Q: What does PBEsol give for GeBiSbTe4 (I-4m2)?
A: The formation energy is 0.0 eV per atom.

Q: What does PBE give for ZrVSiGe (Pmm2) (+2.4% biaxial strain in the (001) plane)?
A: The V/N is 17 Å³/atom.

Task: estimate the HSE06 result for Ge2Si (Imm2, #44) (under 4 GPa pressure).
Answer: calculated minimum direct band gap 1.693 eV

Q: What does GFN1-xTB (tight binding) give for NiCo2RuSi8 (Pmmm, #47) ((001) biaxial strain, ε = +0.75%)?
A: The strain energy per atom is 1.093 meV/atom and the average in-plane normal stress (+ tensile, − compressive) is 1.549 GPa.

Task: estimate the PBEsol result for RuV2CoO6 (R3, #146) ((0001) biaxial strain, ε = -1%).
Answer: total magnetic moment per atom 0.3 μB per atom

Q: What does PBE+D4 give for LaBiAl2O6 (R32)?
A: The calculated band gap is 2.8 eV.

Task: estimate the r2SCAN result for FeSrSiO2 (P4/mmm, #123).
Answer: calculated band gap 0.0 eV

Task: estimate the r2SCAN+rVV10 result for β-tin nitride (remark: doubtful).
Answer: hole effective mass m_h* harmonically averaged over directions 2.505 m₀

Q: What does rigid-ion Morse (force field) give for ZrTiO4 (I-4m2) (-3% uniaxial strain along [001])?
A: The frequency of the lowest Γ-point optical mode (negative values denote imaginary frequencies) is 206.6 cm-1.

Q: What does PBEsol+D3(BJ) give for SnHgSe3 (P3m1, #156) (+3.6% uniaxial strain parallel to [11-20])?
A: The density of states within about 0.2 eV of the Fermi energy is 0.502 states/eV per atom.

Task: estimate the r2SCAN result for Nb2MoRu9 (P4/mmm) (-3% biaxial strain in the (110) plane).
Answer: perpendicular strain ε_⊥ along the (110) normal 2.307 %

Q: What does PET-OMat-S (machine-learned potential) give for Zn2CdTe3 (C222, #21)?
A: The G_H is 21.52 GPa, the E_VRH is 55.39 GPa, the polycrystalline Poisson's ratio ν (Hill average) is 0.287, the polycrystalline longitudinal elastic wave velocity v_l is 3.438 km/s, the polycrystalline shear wave velocity is 1.878 km/s and the Debye temperature Θ_D from the average sound velocity is 204.4 K.

Task: estimate the PBE result for hcp copper (P6_3/mmc, #194).
Answer: V/N 12 Å³/atom
Experimentally, Cu (Fm-3m) has a volume of 11.50 Å³/atom (diffraction).

Task: estimate the PBE result for CuMo (P4/nmm, #129) (at the lattice parameters of TiCu).
Answer: density of states within about 0.2 eV of the Fermi energy 0.656 states/eV per atom and mean Fermi speed 3.596 10⁵ m/s

Q: What does r2SCAN+rVV10 give for YSb2BN4 (Cm) (at 6 GPa) (remark: doubtful)?
A: The hole effective mass m_h* harmonically averaged over directions is 0.824 m₀.

Task: estimate the PBEsol result for FeCoB (Ima2, #46) ((001) biaxial strain, ε = -1.6%).
Answer: density of states within about 0.2 eV of the Fermi energy 0.756 states/eV per atom, electron spin polarization in an energy window around E_F -23.70 %, maximum site-projected spin moment 1.883 μB and average in-plane normal stress (+ tensile, − compressive) -7.596 GPa

Task: estimate the PBE+D3(BJ) result for Sn3GeS2Se6 (P-3m1, #164) ((0001) biaxial strain, ε = +0.8%).
Answer: V/N 24 Å³/atom

Q: What does rev-vdW-DF2 give for VFeN2Br2 (P-6m2, #187)?
A: The formation energy is -0.3 eV per atom.

Task: estimate the MACE-MPA-0 (machine-learned potential) result for Sn2Nb3Ta3 (Pmm2, #25).
Answer: frequency of the lowest Γ-point optical mode (negative values denote imaginary frequencies) 61.62 cm-1

Task: estimate the PBEsol result for Cd3MgS2Se2 (Amm2, #38).
Answer: calculated minimum direct band gap 1.079 eV

Task: estimate the PBEsol result for calcium manganite (R-3, #148).
Answer: hole effective mass m_h* harmonically averaged over directions 3.573 m₀ and maximum site-projected spin moment 2.623 μB
In the lab, CaMnO3 (perovskite, Pnma) shows an ordered moment of 2.7 μB (for Mn, 97% of Mn as Mn4+).

Task: estimate the PBE+D3(BJ) result for SnSSe (P-3m1, #164).
Answer: density ρ 5.527 g/cm3, nearest-neighbor distance averaged over all atoms 2.707 angstrom, a-axis lattice constant 3.726 angstrom, unit-cell edge length c 11.48 angstrom and mean bond length between the Sn site and its 6 nearest neighbours 2.735 angstrom
In the lab, it shows a = 3.716 Å (CdI2 type (C6)).

Task: estimate the PBE+D3(BJ) result for antimony(III) telluride (R-3m, #166).
Answer: V/N 31 Å³/atom
In experiments on it, the volume is 31.97 Å³/atom (302 K, diffraction).

Task: estimate the LDA result for NbMo (Cmmm) (-1% biaxial strain in the (001) plane).
Answer: V/N 16 Å³/atom